DFT results

DFT-PBE gives Co2SiO4 [No. 227] (+2% [001] uniaxial strain) a cell volume per atom of 9.8 Å3/atom. As measured, unstrained Co2SiO4 (Pnma) has a volume of 10.57 Å³/atom (diffraction).